First-principles data

At the PET-MAD-S 1.6 (machine-learned potential) level, Al5AsN2Sb2 [#8] (remark: without LO-TO splitting) shows a top optical phonon of 655 cm-1. At the HSE06 hybrid DFT level, Se2Te2VZr [#156] shows a computed band gap of 0.00 eV. At the DFT-LDA level, γ-O2Te [#19] (+3% shear strain between [010] and [001]) (remark: doubtful: it relaxed to a cell whose proportions differ from the given one's by over 8%) shows a computed smallest direct gap of 2.973 eV. As measured, unstrained O2Te (alpha-O2Te (paratellurite), P41212) has a smallest direct gap of 3.79 eV (powder, diffuse reflectance spectroscopy). At the DFT (PBEsol) level, AsBa2Cl [#166] (on the lattice of Ba2PCl) (remark: doubtful) shows a static permittivity of 16.8. At the MACE-MPA-0 (machine-learned potential) level, La3MgO [#221] shows a longitudinal speed of sound in a polycrystal of 3.947 km/s, a transverse speed of sound in a polycrystal of 2.194 km/s and an elastic Debye temperature of 244.0 K. At the HSE06 hybrid DFT level, Cu3Au-type Pt3Zr shows a volume of 16.1 Å³/atom. When it is measured, the volume is 15.88 Å³/atom (diffraction). At the HSE06 hybrid DFT level, GeSi [#156] (at 3 GPa) shows a change in volume of -3.219 %. At the DFT (PBEsol) level, Cd2MgS4Zn [#111] shows a bulk modulus of 64 GPa.